Calculated properties

HSE06 hybrid DFT run on ZnCdHgO3 [#12] finished: atomic volume = 13.4 Å³ per atom
DFT (PBEsol) run on UAu2Sn [#166], Bi_Sn, 1-in-8 replacement finished: ΔE_sub = 0.54 eV
BLYP run on Ge3Si7C2 [#156], In_Ge (next to 1 Ge and 3 Si), 1-in-12 replacement finished: near-Fermi-level density of states (DOS, window half-width ≈ 0.4 eV) = 0.119 states/eV per atom
HSE06 hybrid DFT run on Nb3Ni2 [#139], V_Nb^{0} (14-fold site), 25-atom simulation cell finished: near-Fermi-level density of states (DOS, window half-width ≈ 0.4 eV) = 0.671 states/eV per atom
HSE06 hybrid DFT run on GaAl3N4 [#4], Zn_Al (site 2 of 3), 1-in-12 replacement (remark: doubtful: a missing or small moment may come from starting with too little spin, or none) finished: calculated largest energy gap near the Fermi level = 4.561 eV, calculated electronic gap between occupied and empty levels = 0.000 eV; vs lab value: Al0.75Ga0.25N (alloy, wurtzite, P63mc): band gap 5.25 eV (film, 300 K, deep-UV photoluminescence)
SevenNet-0 (machine-learned potential) run on Cd6SSe4Te [#8], V_Cd^{0} (site 5 of 6), 36-atom supercell, referenced to the pure elements finished: defect formation energy = 2.28 eV
DFT (PBEsol) run on Li3Ta2NbCo3Al3 [Imm2] finished: bulk modulus B = 161 GPa
SCAN run on MgGa2SnAs4 [#121], Cd_Ga, 1-in-10 replacement (remark: doubtful: it includes the strain energy of another functional's geometry) finished: ΔE_sub = 0.93 eV